Computed values

## AuO2 [Fmmm, no. 69], +1.5% biaxial strain parallel to (001)
r2SCAN+rVV10 results
lattice constant a: 3.076 Å
lattice constant b: 6.617 Å
lattice constant c: 9.354 Å
density: 7.989 g/cm³
mean distance to the nearest neighbour: 1.966 Å
shortest distance from O to its first shell of neighbours: 1.966 Å

## NaTaSO2 [P4/mmm, no. 123]
LDA results
formation energy: -2.30 eV per atom

## tetragonal PbTiO3
HSEsol results
computed band gap: 2.89 eV

## MgInAlO4 [R3m, no. 160], +2% uniaxial strain parallel to [1-100]
PBEsol results
lowest optical phonon at the zone centre (negative if imaginary): 117.0 cm⁻¹

## Li2AuSb [F-43m, no. 216], at the lattice parameters of Li2AgSb
r2SCAN+D4 results
density of states within about 0.2 eV of the Fermi level: 0.053 states/eV per atom

## Al3B5N8 [C2]
rev-vdW-DF2 results
computed band gap: 2.99 eV

## Bi2Se3 [Pnma, no. 62], under biaxial strain of -4.5% in the (010) plane, other dimensions fixed
HSEsol results
computed band gap: 1.05 eV
experiment: unstrained Bi2Se3 (quintuple-layer structure, R-3m): band gap 0.3 eV (ARPES)

## Pt3NiSi4 [Pm, no. 6]
revPBE results
density of states within about 0.2 eV of the Fermi level: 0.299 states/eV per atom

## famatinite-type Cu3SbSe4
r2SCAN results
density of states within about 0.2 eV of the Fermi level: 0.252 states/eV per atom

## In4P2NSb [R3m, no. 160]
MACE-MPA-0 (machine-learned potential) results
shear modulus (Hill average): 19.23 GPa
Young's modulus (Hill average): 52.24 GPa
elastic constant C11: 85.16 GPa
elastic constant C12: 43.56 GPa
elastic constant C13: 47.99 GPa
elastic constant C33: 109.2 GPa

## CoNi2Al3 [P4/mmm, no. 123], applied [100]–[001] shear of +2.25%
r2SCAN+rVV10 results
density of states within about 0.2 eV of the Fermi level: 0.440 states/eV per atom

## ordered MgSn0.5Ge0.5O3 [R3, no. 146], -2% biaxial strain parallel to (11-20)
PBE results
remark: doubtful
hole mass (harmonic mean over directions): 2.022 m_e

## zinc-blende GaP [F-43m], +1% uniaxial strain along [110]
PBE+D3 results
computed smallest direct gap: 1.655 eV
experiment: unstrained GaP (zincblende, F-43m): smallest direct gap 2.78 eV (300 K)

## GeBi2Te4, atomically thin sheet
HSE06@PBE results
computed band gap: 0.72 eV

## cubic diamond (C)
revTPSS results
volume: 5.7 Å³ per atom
experiment: volume 5.67 Å³/atom (313 K, diffraction)

## Ru5CuAl6 [Cmmm, no. 65], -2.4% uniaxial strain parallel to [001]
PBEsol results
lattice constant a: 6.001 Å
lattice constant b: 17.81 Å
lattice constant c: 2.930 Å
density: 7.749 g/cm³
mean distance to the nearest neighbour: 2.545 Å
shortest distance from Al to its first shell of neighbours: 2.532 Å

## LiMoPO5 [Pnma, no. 62], +1% biaxial strain parallel to (100)
LDA results
net magnetic moment: 0.20 μB per atom

## Ga6AlN7 [C2/m, no. 12], +0.5% biaxial strain parallel to (100)
r2SCAN results
mean electron effective mass: 0.26 electron masses

## HfB [Fm-3m, no. 225], at the lattice parameters of HfC
AM05 results
density of states within about 0.2 eV of the Fermi level: 0.484 states/eV per atom
mean Fermi velocity: 7.374 10⁵ m/s

## YSc2In2N5 [Immm, no. 71], +1% biaxial strain parallel to (100)
MACE-MPA-0 (machine-learned potential) results
volume: 13.0 Å³ per atom

## chalcopyrite MgSiN2 [I-42d], -3.6% biaxial strain in the (001) plane
PBEsol results
energy relative to the unstrained cell: 15.60 meV/atom
mean in-plane stress, positive in tension: -6.826 GPa

## InSc3Al2N6 [P3m1]
HSE06 results
computed smallest direct gap: 2.752 eV

## MoSeTe, atomically thin sheet
LDA results
remark: doubtful
ionization potential: 5.05 eV

## wurtzite BeTe [P63mc], -2.4% biaxial strain in the (0001) plane
PBE results
strain normal to the (0001) plane: 0.783 %